Simulation summary

crystal, symmetry, case, experimental value, functional, remark, result
Nb2Pd3Se8, "Pbam, no. 55", -, -, strained cells' stresses (r2SCAN), -, P-wave modulus (AMSET input) 48 GPa
Cu2GaO2(BO3), "P21/c, no. 14", -, -, r2SCANh, -, largest local moment 0.73 μB; net magnetization 0.00 T; energy gain of the FM state over the most stable alternative spin configuration -6 meV per magnetic atom
Sc7Si2Te2, "Imm2, no. 44", -, -, r2SCAN+rVV10, -, shear modulus 44 GPa; modulus of elasticity 112 GPa
ErAu2In, "Fm-3m, no. 225", -, -, DFT-r2SCAN, 4f moments left out, magnetic moment per atom 0.0 Bohr magnetons per atom
GaAl2P3, "Imm2, no. 44", "temperature: 300, grain: 20", -, DFT-r2SCAN, -, "highest principal lattice thermal conductivity (LTC) at 300 K from an r2SCAN phonon BTE calculation 53.08 W/(m·K); direction-averaged phonon thermal conductivity of the isotopically pure crystal at 300 K from the Boltzmann transport equation with r2SCAN 46.47 W/(m·K); r2SCAN BTE 4ph share of heat-carrying phonon scattering at T = 300 K 5.3 %; phonon MFP at 50% of cumulative κ_L at 300 K from the Boltzmann transport equation with r2SCAN 312.4 nm; lattice thermal conductivity along the a axis at 300 K from the Boltzmann transport equation with r2SCAN 53.08 W/(m·K); κ_lat,b (300 K, BTE, r2SCAN) 41.63 W/(m·K)"
Pt2CuBe, "P4/mmm, no. 123", -, -, DFT-r2SCAN, -, formation energy -0.5 eV per atom
FeCoSn2, P2/m, -, -, DFT-PBEsol, -, B_0 131 GPa
Cu5As2, "Ibam, no. 72", -, volume = 13.57 Å³/atom (diffraction), r2SCAN+rVV10, -, atomic volume 13 A^3/atom
Sr4CaO5, "I4/m, no. 87", -, -, DFT-r2SCAN, -, shear modulus 63 GPa; modulus of elasticity 155 GPa
Ag2BeSiS4, "I-4, no. 82", -, -, DFT-HSE06, -, "minimum vertical separation between the two lowest conduction bands near the CBM (HSE06, up to 5 eV) 0.12 eV"
MgMnTe2, "P-4m2, no. 115", temperature: 300, -, Boltzmann equation in the hybrid HSE06, without scattering by spins, "orientationally averaged κ_ph at T = 300 K from the BTE with HSE06 force constants 12.18 W/(m·K); smallest eigenvalue of κ_lat (HSE06, phonon BTE, T = 300 K) 11.80 W/(m·K); HSE06 Boltzmann-transport lattice thermal conductivity anisotropy (highest/lowest direction) at 300 K 1.09"
TlLaF4, "P4/mmm, no. 123", (103) surface plane, -, DFT-r2SCAN, -, surface formation energy 0.3 J/m²
KCu5V3O13, "P-1, no. 2", -, -, r2SCAN+U, -, largest local moment 0.72 μB; net magnetization 0.00 T; energy gain of the FM state over the most stable alternative spin configuration -9 meV per magnetic atom
K2Cu2ThS4, C2/m, -, -, r2SCAN+rVV10, -, formation energy -1.4 eV per atom
Zn3BeSe4, P-43m, (310) surface, -, DFT-r2SCAN, perhaps lowered by a distortion, surface formation energy 0.6 J/m²
LiRhBi2, "P-3m1, no. 164", -, -, "the Boltzmann equation for a metal (r2SCAN, scaled by Ziman's formula, with PBEsol's spin-orbit correction)", -, "r2SCAN Ziman electron-phonon resistivity at 77 K, SOC-corrected where applicable 6.35 micro-ohm cm"